DFT results

compound & space group & system & lab value & theory & remark & result \\
\hline
monoclinic GeSi$_{4}$C$_{5}$ & Cm, #8 & (100)-plane biaxial strain: +3% & - & DFT (r2SCAN) & doubtful & strain energy E$_{s}$ 19.31 meV atom⁻¹ \\
Al3As2Sb & Imm2 & +3.38% shear strain between [100] and [001] & - & DFT (LDA) & doubtful & effective mass of electrons 0.33 m_e \\
tetragonal CuMg$_{4}$Se$_{5}$ & I4/mmm, #139 & - & - & RPBE & - & average DOS within approximately ±0.2 eV of the Fermi level 0.316 states/eV per atom \\
tetragonal Ru$_{2}$BaSb$_{2}$S & P4/mmm, #123 & - & - & PET-OMat-S (machine-learned potential) & - & elastic stiffness coefficient c$_{11}$ 160.1 GPa; elastic stiffness coefficient c$_{12}$ 70.00 GPa; elastic stiffness coefficient c$_{13}$ 42.17 GPa; elastic stiffness coefficient c$_{33}$ 74.71 GPa; elastic stiffness coefficient c$_{44}$ 13.96 GPa \\
hexagonal LiSe & P6$_{3}$/mmc, #194 & - & - & DFT-PBEsol & - & mass density 3.804 g cm⁻³; ⟨d$_{NN}$⟩ 2.579 Å; a 4.157 Å; c lattice constant 10.03 Å; avg. 1NN shell distance (Se site) 2.451 Å \\
rhombohedral MoSeTe & R3m, #160 & +1.5% shear deformation between [1$\bar{1}$00] and [0001] & - & PBE0@PBE & - & calculated minimum direct energy gap 2.579 eV \\
trigonal Al$_{2}$GaInO$_{6}$ & P$\bar{3}$m1, #164 & - & - & DFT-PBE & doubtful: it includes the strain energy of another functional's geometry & formation energy per atom -2.28 eV atom⁻¹ \\
tetragonal zirconium oxysulfide & - & - & ZrOS (P213): volume 15.40 Å³/atom (diffraction) & DFT-PBE & - & average volume per atom 13.9 A^3/atom \\